Calculated properties

crystal & symmetry & system & theory & remark & result & expt. \\
\hline
NbS2Cl2 & C2/m & - & HSE06+D3(BJ) & - & volume 20.4 Å³/atom & volume 21.75 Å³/atom (diffraction) \\
Cs2HgGeSe4 & I-42m & -2.4% [110] uniaxial strain & GGA-PBEsol & - & calculated smallest direct gap 1.625 eV & - \\
MgAl2SnO6 & R3 & (0001) plane strained biaxially by +1.5% & MACE-MPA-0 (machine-learned potential) & - & energy relative to the unstrained cell 5.853 meV/atom; mean in-plane stress, positive in tension 6.101 GPa & - \\
CaRu2GeAs & I4mm & lattice parameters set to SrRu2GeAs values & HSE & - & calculated band gap 0.00 eV & - \\
AuBS2 & I-42d & - & vdW-DF2 & - & mean electron mass 0.18 m_e & - \\
AlB2 & P6/mmm & -1% uniaxial strain along [0001] & r²SCAN & - & lattice constant a 2.993 Å; lattice constant c 3.229 Å; density 3.222 g/cm³; mean distance to the nearest neighbour 1.940 Å; shortest distance from B to its first shell of neighbours 1.728 Å; longest distance from B to its first shell of neighbours 1.728 Å & unstrained AlB2 (AlB2 type, P6/mmm): a = 3.01, c = 3.26 Å; unstrained AlB2 (P6/mmm): density 3.19 g/cm³ (298 K) \\
K2LiAgThO4 & Cm & - & r²SCAN & - & energy of formation -2.17 eV/atom & - \\
M'-type LuTaO4 & - & - & PET-OMAD-S (machine-learned potential) & without LO-TO splitting & top optical phonon 760 cm-1 & - \\
KAu2P2 & I4/mmm & on the lattice of KRh2P2 & GGA-PBEsol & - & density of states within about 0.2 eV of the Fermi level 0.562 states/eV per atom; Drude plasma energy (mean over directions) 4.284 eV; Drude plasma energy (in the basal plane) 4.566 eV; Drude plasma energy (along c) 3.655 eV; resistivity times mean free path, ρλ (mean over directions) 13.96 10⁻¹⁶ Ω m²; resistivity times mean free path, ρλ (in the basal plane) 11.76 10⁻¹⁶ Ω m² & - \\
Sc3Pb & P63/mmc & - & r2SCAN+rVV10 & - & energy of formation -0.36 eV/atom & - \\
Te2SeSO8 & Cm & (010) plane strained biaxially by +1% & HSE & - & calculated band gap 4.21 eV & - \\
TiIrCu & Cmcm & lattice parameters set to TiCoCu values & r²SCAN & - & density of states within about 0.2 eV of the Fermi level 0.449 states/eV per atom & - \\